Computed values

- TaNb2Co2Al7 (Cm), +0.75% uniaxial strain along [010]: r²SCAN a-axis lattice constant 13.46 Å, unit-cell edge length b 5.446 Å, unit-cell parameter c 4.888 Å, crystal density 6.251 g/cm^3, average nearest-neighbor distance 2.633 Å, shortest Ta–X distance (X in the first shell) 2.651 Å
- NiCu10Al3 (P3m1): r²SCAN a-axis lattice constant 2.624 Å, unit-cell parameter c 28.46 Å, crystal density 7.585 g/cm^3, average nearest-neighbor distance 2.527 Å, shortest Cu–X distance (X in the first shell) 2.488 Å, maximum first-shell bond length around copper 2.624 Å
- delafossite LaCuO2 (R-3m): HSE a-axis lattice constant 3.835 Å, unit-cell parameter c 17.04 Å, crystal density 5.383 g/cm^3, average nearest-neighbor distance 1.967 Å, shortest La–X distance (X in the first shell) 2.442 Å, maximum first-shell bond length around lanthanum 2.442 Å [experimental value: a = 3.83, c = 17.1 Å (diffraction)]
- BaGe3Te4 (Pm), ε_biax = -0.75% in the (100) plane: r²SCAN a-axis lattice constant 4.741 Å, unit-cell edge length b 4.285 Å, unit-cell parameter c 12.85 Å, crystal density 5.529 g/cm^3, average nearest-neighbor distance 2.816 Å, shortest Ba–X distance (X in the first shell) 3.402 Å
- CuCdGe2As4 (I-4), ε_biax = -1.2% in the (001) plane: r²SCAN a-axis lattice constant 5.694 Å, unit-cell parameter c 11.37 Å, crystal density 5.595 g/cm^3, average nearest-neighbor distance 2.413 Å, shortest Ge–X distance (X in the first shell) 2.445 Å, maximum first-shell bond length around germanium 2.460 Å
- Co3Ni3Ge2Si4 (Pm): r²SCAN a-axis lattice constant 5.640 Å, unit-cell edge length b 3.225 Å, unit-cell parameter c 7.733 Å, crystal density 7.233 g/cm^3, average nearest-neighbor distance 2.313 Å, conventional unit cell angle β 94.79 deg
- C5H6N2O5 (P-1), at 3 gigapascals: rVV10 a-axis lattice constant 5.639 Å, unit-cell edge length b 6.280 Å, unit-cell parameter c 8.980 Å, crystal density 1.997 g/cm^3, average nearest-neighbor distance 1.125 Å, shortest N–X distance (X in the first shell) 1.043 Å [experimental value: C5H6N2O5 (P-1): a = 5.899, b = 6.929, c = 9.592 Å (single crystal, 298 K, single-crystal X-ray diffraction, on the paper's own axes)]
- AlB5N5As (P-6m2): r2SCAN+D3(BJ) a-axis lattice constant 2.820 Å, unit-cell parameter c 19.61 Å, crystal density 2.779 g/cm^3, average nearest-neighbor distance 1.628 Å
- A15 Cr3Pt (Pm-3n), at 2.5 GPa: r²SCAN a-axis lattice constant 4.616 Å, crystal density 11.86 g/cm^3, average nearest-neighbor distance 2.376 Å, shortest Cr–X distance (X in the first shell) 2.308 Å, maximum first-shell bond length around chromium 2.827 Å, relative volume variation -0.862 % [experimental value: Cr3Pt (A15, Pm-3n) at ambient pressure: a = 4.706 Å]
- CaLaCo4Ge4 (P4/mmm): GGA-PBEsol a-axis lattice constant 3.957 Å, unit-cell parameter c 10.28 Å, crystal density 7.274 g/cm^3, average nearest-neighbor distance 2.473 Å
- In2Al2PAs3 (Cmmm): r²SCAN a-axis lattice constant 7.766 Å, unit-cell edge length b 10.86 Å, unit-cell parameter c 3.847 Å, crystal density 5.524 g/cm^3, average nearest-neighbor distance 2.697 Å, shortest In–X distance (X in the first shell) 2.675 Å
- MAX-phase Ti2AlN, under uniaxial strain of +0.8% in the [0001] direction: r²SCAN a-axis lattice constant 2.976 Å, unit-cell parameter c 13.72 Å, crystal density 4.316 g/cm^3, average nearest-neighbor distance 2.270 Å, shortest Ti–X distance (X in the first shell) 2.082 Å, maximum first-shell bond length around titanium 2.082 Å [experimental value: unstrained Ti2AlN (H phase, P63/mmc): density 4.31 g/cm³ (298 K, from X-ray lattice parameters); unstrained Ti2AlN (H phase, hexagonal, P63/mmc): a = 2.994, c = 13.61 Å]